First-principles data

r²SCAN predicts that tetragonal NH4InCl4 [I4_1/a, tetragonal] has a r2SCAN gap without the coupling of 4.24 eV. r²SCAN gives rhombohedral RbNaSn2Br6 [R3, rhombohedral] a r2SCAN gap without the coupling of 1.96 eV. r²SCAN predicts that orthorhombic RbLuHgS3 [Cmcm, orthorhombic] has a r2SCAN gap without the coupling of 2.35 eV. r²SCAN gives orthorhombic TlHg3As2Cl3 [Pbcm, orthorhombic] a r2SCAN gap without the coupling of 1.46 eV. r²SCAN predicts that SrYCuS3 [Cmcm] has a r2SCAN gap without the coupling of 1.56 eV. r²SCAN gives monoclinic CsAsSe3 [P2_1, monoclinic] a r2SCAN gap without the coupling of 1.60 eV. r²SCAN gives orthorhombic Lu4O4Se3 [Amm2, orthorhombic] a r2SCAN gap without the coupling of 1.32 eV. r²SCAN gives monoclinic ZnGeO3 [C2/c, monoclinic] a r2SCAN gap without the coupling of 2.58 eV. r²SCAN predicts that monoclinic Sr2ZnTeO6 [C2/m, monoclinic] has a r2SCAN gap without the coupling of 2.42 eV. Experimentally, it has a band gap of 4.14 eV (powder, 298 K, diffuse reflectance). r²SCAN predicts that orthorhombic BaNb8O14 [Pbam, orthorhombic] has a r2SCAN gap without the coupling of 0.33 eV. r²SCAN predicts that triclinic HfZrO4 [P-1, triclinic] has a r2SCAN gap without the coupling of 4.31 eV. r²SCAN predicts that Li4SrSb2 [R-3m] has a r2SCAN gap without the coupling of 1.05 eV. r²SCAN predicts that monoclinic C11H20AuClN2 [C2/c, monoclinic] has a r2SCAN gap without the coupling of 4.43 eV. r²SCAN predicts that monoclinic K2V8O21 [C2/m, monoclinic] has a r2SCAN gap without the coupling of 1.37 eV. r²SCAN gives monoclinic NaBe2AsH2 [P2_1/m, monoclinic] a r2SCAN gap without the coupling of 3.09 eV. r²SCAN predicts that Ca(SCN)2·2H2O [Pnma] has a r2SCAN gap without the coupling of 4.36 eV.